Simulation summary

Q: What does AM05 give for gamma-copper(I) bromide [#216]?
A: The mean atomic volume is 22.0 Å³/atom.
Measurements on it find a volume of 23.09 Å³/atom (diffraction).

Task: estimate the HSE03 result for Mo2IrSi3 [#123] (+3% biaxial (110) strain at constant perpendicular cell length).
Answer: near-Fermi-level density of states (DOS, window half-width ≈ 0.2 eV) 0.583 states/eV per atom, total energy per atom referenced to zero strain 36.93 meV atom⁻¹ and direction-averaged in-plane stress σip (positive for tension) 13.67 GPa